Simulation summary

Within DFT-r2SCAN, sodalite-type SiO₂ is found to have a formation energy per atom of -3.0 eV per atom. As measured, SiO2 (P3221) has a formation enthalpy of -910.6 kJ/mol (298.15 K, CODATA key value).